{"compound": "akimotoite (magnesium metasilicate)", "space_group": "R-3, no. 148", "system": "-1.5% biaxial strain in the (0001) plane", "observed": "unstrained MgSiO3 (R-3): volume = 8.75 Å³/atom (diffraction)", "method": "PET-OMat-S (machine-learned potential)", "volume [Å3/atom]": 8.9}
{"compound": "Al3B5N8", "space_group": "P3m1, no. 156", "method": "r²SCAN+D3(BJ)-ATM", "volume [Å3/atom]": 10.2}
{"compound": "intermetallic KNi2In9", "space_group": "P6/mmm, no. 191", "observed": "volume = 23.64 Å³/atom (293 K, diffraction)", "method": "PET-OMat-S (machine-learned potential)", "volume [Å3/atom]": 24.9}
{"compound": "Li7TaO6", "space_group": "R3", "system": "-1.5% uniaxial strain along [0001]", "method": "DFT (LDA)", "volume [Å3/atom]": 8.8}